[SevenNet-l3i5 (machine-learned potential)] FeCoPtNi (Pmmm), +0.75% biaxial strain in the (001) plane: cell volume per atom = 12.4 Å³/atom
[SevenNet-0 (machine-learned potential)] orthorhombic ordered Sn0.5Si0.5O2 (Pmma): min. optical phonon freq. at Γ (imag. as negative) = -165.8 cm^-1
[PBEsol] tetragonal ordered Ta0.5Nb0.5Ga3 (P4/mmm), -1.5% biaxial strain in the (001) plane: density of states N(E) averaged over approximately EF ± 0.2 eV = 0.155 states/eV per atom, elastic strain energy = 8.291 meV atom⁻¹, ⟨σ∥⟩ (tension positive) = -5.741 GPa
[AM05] B2 VMn, +3.6% shear strain between [001] and [110] (remark: doubtful): density of states N(E) averaged over approximately EF ± 0.2 eV = 0.367 states/eV per atom
[LDA] rhombohedral SrPbCl4 (R-3m): CBM effective mass = 0.65 mₑ
[TPSS] trigonal W2MoO9 (P-3m1), +1.5% biaxial strain in the (0001) plane: calculated electronic band gap = 0.35 eV
[PBE] trigonal cesium antimony bromide: calculated electronic band gap = 2.01 eV; vs lab value: optical gap = 2.3 eV (powder)
[PBEsol] LiNbO3 (P4mm), +2.25% shear strain between [001] and [110] (remark: without LO-TO splitting): highest-frequency Γ mode without LO–TO splitting = 747 cm^-1; vs lab value: unstrained LiNbO3 (R-3): highest zone-centre phonon = 738 cm⁻¹ (powder, Raman scattering)
[PBEsol] rhombohedral ZrSiC2 (R3m): calculated min. direct gap = 0.971 eV
[PBE] trigonal In2Ga4As5Sb (P3m1), +2% uniaxial strain along [11-20]: calculated electronic band gap = 0.00 eV
[r2SCAN] K3P (P63/mmc), on the lattice of K3As: calculated electronic band gap = 0.45 eV
[PBE] rhombohedral ordered Hf0.2Ti0.8N (R-3m), -0.75% uniaxial strain along [11-20]: density of states N(E) averaged over approximately EF ± 0.2 eV = 0.417 states/eV per atom, elastic strain energy = 0.754 meV atom⁻¹, σ (uniaxial, tension positive) = -3.151 GPa
[PBEsol] monoclinic CoNiCu (Cm), -2% uniaxial strain along [010]: cell volume per atom = 10.6 Å³/atom
[PBE] InGaO3 (R-3), -2.4% uniaxial strain along [1-100]: calculated min. direct gap = 1.673 eV; vs lab value: unstrained InGaO3 (β-Ga2O3 type, C2/m): band gap = 3.3 eV (approximate)
[PW91] tetragonal ZnCu (P4mm), on the lattice of MgCu (remark: doubtful): density of states N(E) averaged over approximately EF ± 0.2 eV = 0.296 states/eV per atom
[PET-OMAD-S (machine-learned potential)] orthorhombic ordered Au3Sn0.5Ge0.5 (Pmm2) (remark: without LO-TO splitting): highest-frequency Γ mode without LO–TO splitting = 141 cm^-1
[LDA] rhombohedral ZrTi2MoN4 (R3m) (remark: doubtful: it includes the strain energy of another functional's geometry): formation energy per atom = -1.80 eV per atom
[rev-vdW-DF2] 3R-molybdenum diselenide, +1.5% biaxial strain in the (0001) plane: min. optical phonon freq. at Γ (imag. as negative) = 161.0 cm^-1
[PET-OMat-S+D3(BJ) (machine-learned potential)] orthorhombic HfZr2GeO8 (Amm2), at 4.5 GPa: cell volume per atom = 10.8 Å³/atom
[LAK] hexagonal WSnSe4 (P-6m2) (remark: doubtful: it includes the strain energy of another functional's geometry): formation energy per atom = -0.13 eV per atom
[PET-MAD-S 1.6 (machine-learned potential)] tetragonal Ba3ZnP2S (P4/mmm), at 1.5 GPa: cell volume per atom = 32.2 Å³/atom
[PBEsol] orthorhombic BaHfInSn2 (Cmmm): density of states N(E) averaged over approximately EF ± 0.2 eV = 0.646 states/eV per atom
[rVV10] fluorite-type platinum dialuminide (Fm-3m), +2% biaxial strain in the (001) plane, other dimensions held: density of states N(E) averaged over approximately EF ± 0.2 eV = 0.405 states/eV per atom, average Fermi velocity = 9.734 10⁵ m/s
[PET-OMat-S (machine-learned potential)] orthorhombic Zr4NbN5 (Immm): modulus of rigidity (Hill average) = 119.3 GPa, VRH-averaged elastic modulus E = 308.7 GPa, Poisson's ratio νH in the Hill approximation = 0.293, polycrystalline P-wave velocity = 7.445 km s⁻¹, transverse elastic wave velocity in the polycrystal = 4.025 km s⁻¹, Debye temperature from elastic constants = 585.8 K
[PBE+D4] tetragonal calcium fluoride (P42/mnm): cell volume per atom = 16.5 Å³/atom; vs lab value: CaF2 (Fm-3m): volume = 13.59 Å³/atom (298 K, diffraction)
[PBE] WMoS4 (P-6m2), +1.5% biaxial strain in the (0001) plane, other dimensions held: directionally averaged hole effective mass (harmonic mean) = 0.638 mₑ
[r2SCAN] cubic CeRu4P12 (Im-3): cell volume per atom = 15.4 Å³/atom
[PBEsol] Nb4C3N (Pm-3m): density of states N(E) averaged over approximately EF ± 0.2 eV = 0.371 states/eV per atom
[AM05] 2H-silicon carbide (P63mc): cell volume per atom = 10.3 Å³/atom; vs lab value: volume = 10.34 Å³/atom (diffraction)
[BLYP] Fe2Ni (I4/mmm): magnetization M = 1.84 μB per atom
[PBEsol] VWSe4, sheet, +1% biaxial strain in its plane: E_vac − EF = 5.39 eV
[B3LYP] cubic ordered In0.25Al0.75As (P-43m), +2.25% uniaxial strain along [001], other dimensions held: calculated electronic band gap = 2.20 eV